First-principles data

crystal & symmetry & case & experimental value & method & remark & result \\
\hline
ordered ZnS0.5Se0.5 & Pmn21 & biaxial ε_∥ = +1.6%, (010) plane & - & PBE+D3(BJ) & - & theoretical band gap E_g 1.53 eV \\
HfTiGeSi3 & C2 & +1.2% biaxial strain in the (001) plane & - & PBEsol & - & DOS near E_F (about ±0.2 eV) 0.347 states/eV per atom \\
TiTaC2 & R-3m & biaxial ε_∥ = +0.5%, (0001) plane & - & SevenNet-0 (machine-learned potential) & - & volume per atom 10.8 Å³/atom \\
InAl2Bi3 & I-4m2 & - & - & PET-MAD-S 1.6+D3(BJ) (machine-learned potential) & - & incompressibility 44 GPa \\
Bi4Te3SSe2 & Pm & -1% uniaxial strain along [001] & - & HSE06@PBE & - & theoretical minimum direct energy gap 0.986 eV \\
InAl5N6 & Cm & biaxial ε_∥ = -1.2%, (100) plane & - & r2SCAN & - & longest In–neighbour distance in the first coordination sphere 2.114 Å; lattice strain Δd/d_0 of the (100) planes 0.910 % \\
WMoS2Se2 & Cm & under uniaxial strain of +1.6% in the [010] direction & WMoS2Se2 (alloy, P63/mmc): optical gap 1.74 eV (nanostructure, UV-Vis absorbance) & GW (G0W0 from PBE) & - & theoretical band gap E_g 1.15 eV \\
MoCrO4 & Cmmm & - & - & PBE & - & net spin moment 0.00 μB per atom \\
Ni3Pt & Pm-3m & cell parameters taken from Ni3Fe & unstrained Ni3Pt (Cu3Au type, Pm-3m): saturation moment per atom 0.415 μB (0 K, ordered state) & PW91 & doubtful & net spin moment 0.52 μB per atom \\
Ti3SiO8 & C2/m & -1% biaxial strain in the (001) plane & - & GFN1-xTB (tight binding) & - & volume per atom 8.8 Å³/atom \\
Nb2W2S7Se & P3m1 & under uniaxial strain of +3% in the [1-100] direction & - & PBE+D3(BJ) & - & lattice parameter a 3.302 Å; c-axis lattice parameter 24.13 Å; theoretical density 6.364 g/cm^3; mean NN distance 2.446 Å; min. Se–1NN distance 2.574 Å; longest Se–neighbour distance in the first coordination sphere 2.593 Å \\
Pd3Rh3SbBi5 & Cm & - & - & MACE-MPA-0 (machine-learned potential) & - & E_form -0.30 eV atom⁻¹ \\
ordered W0.5Mo0.5Se2 & Pmmn & -4.5% axial strain along [001] at fixed cross-section & - & PBE+D3(BJ) & - & E_strained − E_unstrained 26.79 meV per atom; uniaxial stress (+ tensile, − compressive) -10.15 GPa \\
Hf & Fm-3m & - & Hf (hexagonal, P63/mmc): bulk modulus 110 GPa & r2SCAN & - & incompressibility 105 GPa \\
TaNbWC3 & P3m1 & biaxial ε_∥ = -1%, (0001) plane & - & r2SCAN & - & lattice parameter a 3.105 Å; c-axis lattice parameter 7.757 Å; theoretical density 12.66 g/cm^3; mean NN distance 2.197 Å; min. Ta–1NN distance 2.203 Å; longest Ta–neighbour distance in the first coordination sphere 2.225 Å \\
BaCdPF & P4/nmm & +4.5% equibiaxial strain in (001), other strain components zero & - & HSE06@PBE & - & theoretical minimum direct energy gap 1.633 eV \\